SnGeSTe (R3m) (-1.2% biaxial strain in the (0001) plane) was studied in LDA+SOC (remark: doubtful: the gap is so narrow that the bands may be crossed or inverted), where its calculated band gap equals 0.0 eV.
inverse perovskite lithium barium hydride was studied in SevenNet-0+D3(BJ) (machine-learned potential), where its volume equals 12 Å³ per atom.
Fe3CoPt8 (P2/m) was studied in PET-OMat-S (machine-learned potential) (remark: not the ground state), where its lowest optical phonon at the zone centre (negative if imaginary) equals 61.84 cm⁻¹.
Within r2SCAN meta-GGA, Bi3SbSe3Te3 (Cm) (+1% biaxial strain in the (001) plane) is found to have a longest distance from Se to its first shell of neighbours of 3.196 Å and a strain normal to the (001) plane of -0.622 %.
Within GLLB-SC, defect chalcopyrite cadmium gallium selenide (I-4) (-1% biaxial strain parallel to (110)) is found to have a mean electron effective mass of 0.17 electron masses. When unstrained CdGa2Se4 (I-4) is measured, the electron mass is 0.14 m_e (single crystal, 13 K, analysis of measured exciton spectra).
ordered Zr0.25Ti0.75N (Pm-3m) was studied in RPBE, where its volume equals 11 Å³ per atom.
Within r2SCAN meta-GGA, SnZnSeTe (R3m) (remark: doubtful: it includes the strain energy of another functional's geometry) is found to have a formation energy of -0.4 eV per atom.
Rb4Au6S5 (P31m) (using the Cs4Au6S5 cell parameters) was studied in DFT (PBEsol), where its mean distance to the nearest neighbour equals 2.611 Å and its mean distance from the Rb site to its first shell of neighbours equals 3.850 Å.
V5P4Br4 (Cm) (+2% biaxial strain in the (001) plane) was studied in DFT-LDA, where its density of states within about 0.4 eV of the Fermi level equals 0.545 states/eV per atom, its energy relative to the unstrained cell equals 5.191 meV/atom and its mean in-plane stress, positive in tension equals 2.370 GPa.
La2FeBiO6 (R-3) was studied in DFT (PBE) (remark: not the ground state), where its shear modulus (Hill average) equals 39.08 GPa, its Young's modulus (Hill average) equals 104.1 GPa, its elastic constant C11 equals 213.3 GPa, its elastic constant C12 equals 100.0 GPa, its elastic constant C13 equals 47.89 GPa and its elastic constant C33 equals 143.7 GPa.
Within HSE06@PBE, Ba3PbHf2O9 (P4/mmm) is found to have a calculated band gap of 2.1 eV.
Co6Pd (P-3m1) (-0.75% biaxial strain parallel to (0001)) was studied in DFT (PBEsol), where its strain normal to the (0001) plane equals 0.474 %.
Within r2SCAN+SOC, rocksalt yttrium monoselenide (Fm-3m) (-1.2% biaxial strain parallel to (001)) is found to have a density of states within about 0.2 eV of the Fermi level of 0.477 states/eV per atom, a mean Fermi velocity of 8.683 10⁵ m/s, an energy relative to the unstrained cell of 5.063 meV/atom and a mean in-plane stress, positive in tension of -2.882 GPa.
Ti7C3N4 (I4mm) (at 3 GPa) was studied in PET-MAD-S 1.6 (machine-learned potential), where its volume equals 10 Å³ per atom.
Within SevenNet-0 (machine-learned potential), manganic phosphate (Cmcm) is found to have a lowest optical phonon at the zone centre (negative if imaginary) of 112.4 cm⁻¹.
ordered TiTa0.5Nb0.5O4 (Pm) (+0.8% biaxial strain parallel to (100)) was studied in DFT (PBEsol), where its lattice constant a equals 4.678 Å, its lattice constant b equals 2.986 Å, its lattice constant c equals 9.553 Å, its density equals 6.193 g/cm³, its mean distance to the nearest neighbour equals 1.969 Å and its shortest distance from O to its first shell of neighbours equals 1.929 Å.
RbNbS3 (Amm2) was studied in DFT (PBEsol) (remark: doubtful: the gap is so narrow that the bands may be crossed or inverted), where its calculated smallest direct gap equals 1.042 eV.
Within rSCAN, Mg3Zn5Te8 (Pmm2) (Pmm2 order with 54% unlike pairs) is found to have a calculated smallest direct gap of 1.962 eV.
MoSeTe (P-6m2) (uniaxially strained by +2.25% along [1-100]) was studied in optB88-vdW, where its calculated smallest direct gap equals 0.299 eV.
Ba2HfPbO6 (P4/mmm) was studied in DFT-LDA, where its volume equals 15 Å³ per atom.
Within PET-MAD-S 1.6 (machine-learned potential), K2SnCl6 (Fm-3m) (-1.2% uniaxial strain along [110]) is found to have a volume of 28 Å³ per atom. Measurements on unstrained K2SnCl6 (Fm-3m) find a volume of 27.45 Å³/atom (diffraction).
AlSb (R-3m) (at 8 GPa) was studied in DFT-LDA, where its lowest optical phonon at the zone centre (negative if imaginary) equals 77.97 cm⁻¹.
Within r2SCAN meta-GGA, a two-dimensional (2D) nanosheet of platinum diselenide is found to have an ionization potential of 6.0 eV.
Within DFT (PBE), InBNP (P3m1) (under 12 GPa) (remark: without LO-TO splitting) is found to have a highest zone-center phonon frequency of 969 cm⁻¹.